C8H4O6U (C2/c): theory against experiment

Volume: calculated: r2SCAN+rVV10 11.37 Å³/atom | lab: 11.80 Å³/atom (293 K, diffraction)